Li-Mg-Mo-Pd compound Li3MgMo2Pd18 [No. 107]
functional: PBEsol
volume: 14.4 Å³/atom

ε-Ti2N, +1.2% biaxial strain parallel to (110)
functional: PBEsol
volume: 12.3 Å³/atom
measured: unstrained Ti2N (P42/mnm): volume 12.37 Å³/atom (diffraction)

Cu4AlGa2BS8 [C2]
functional: HSE06
volume: 17.6 Å³/atom

Co-Ni compound CoNi4 [No. 87]
functional: r2SCAN
volume: 10.5 Å³/atom

Mn-Ni compound MnNi5 [No. 65]
functional: MEAM (force field)
volume: 11.2 Å³/atom

ordered LiMg0.5Cd0.5Sb [No. 115]
functional: HSE06
volume: 24.5 Å³/atom

Nb2WS3Se3 [No. 156]
functional: r2SCAN+D3(BJ)
volume: 20.0 Å³/atom

Si7C6Ge [R3m], at 3 GPa
functional: rev-vdW-DF2
volume: 11.6 Å³/atom

BI3 [No. 176], at 6 GPa
functional: r2SCAN+D3(BJ)
volume: 28.6 Å³/atom
measured: BI3 (P63/m) at ambient pressure: volume 38.48 Å³/atom (diffraction)

BaMgO2 (barium magnesium oxide) [No. 123]
functional: r2SCAN+rVV10
volume: 16.6 Å³/atom

Ni3Sb (nickel antimonide) [No. 194]
functional: mBEEF
volume: 12.4 Å³/atom
measured: Ni3Sb (Pmmn): volume 13.02 Å³/atom (diffraction)

V2Ti3C3N2 [No. 139]
functional: HSE06
volume: 9.2 Å³/atom

Ca2LiGe3Al4 [No. 115]
functional: MACE-MPA-0 (machine-learned potential)
volume: 20.2 Å³/atom

TeBr4 [I41/amd]
functional: PET-MAD-S 1.6+D3(BJ) (machine-learned potential)
volume: 34.0 Å³/atom

PbAs (lead arsenide) [No. 12], under uniaxial strain of -4.5% in the [001] direction
functional: rev-vdW-DF2
volume: 29.9 Å³/atom

Pd5SnTe2 (palladium tin telluride) [No. 139], -1% biaxial strain parallel to (001)
functional: r2SCAN+D3(BJ)
volume: 19.4 Å³/atom